Calculated properties

InGaAsBi [P3m1]
functional: DFT-PBE
remark: doubtful
density of states within about 0.2 eV of the Fermi level: 0.218 states/eV per atom

L10 iron platinum [P4/mmm], (001) biaxial strain, ε = +0.8%
functional: DFT (r2SCAN)
density of states within about 0.2 eV of the Fermi level: 0.636 states/eV per atom
mean Fermi velocity: 5.090 10⁵ m/s
spin polarisation near the Fermi level: -57.45 %
largest spin moment on one atom: 3.256 μB
energy relative to the unstrained cell: 1.739 meV/atom
mean in-plane stress, positive in tension: 2.385 GPa
lab value: FePt (P4/mmm): ordered moment = 2.8 μB (for Fe, by neutron diffraction, on a bulk sample)